Calculated properties

Formula; Space group; System; experiment; Method; Remark; Result
ZnPbSe2; Cm, no. 8; constrained to the CdZnSe2 lattice; -; PET-OMAD-S (machine-learned potential); without LO-TO splitting; highest-frequency Γ mode without LO–TO splitting 263 cm-1
BiPb2YO6; C2/m, no. 12; -; -; DFT (PBEsol); -; Debye temperature derived from elastic moduli 323.8 K
Li2KPS4; I-42m, no. 121; -; -; SevenNet-0 (machine-learned potential); -; "arithmetic mean of the Voigt and Reuss shear moduli 10.19 GPa; E_VRH 26.46 GPa; elastic constant C11 39.13 GPa; elastic constant C12 19.60 GPa; elastic constant C13 14.85 GPa; elastic constant C33 26.22 GPa"
wurtzite ZnTe; -; +3% equibiaxial strain in (11-20); unstrained ZnTe (F-43m): highest zone-centre phonon = 176.8 cm⁻¹ (inelastic neutron scattering at room temperature); WC; without LO-TO splitting; highest-frequency Γ mode without LO–TO splitting 175 cm-1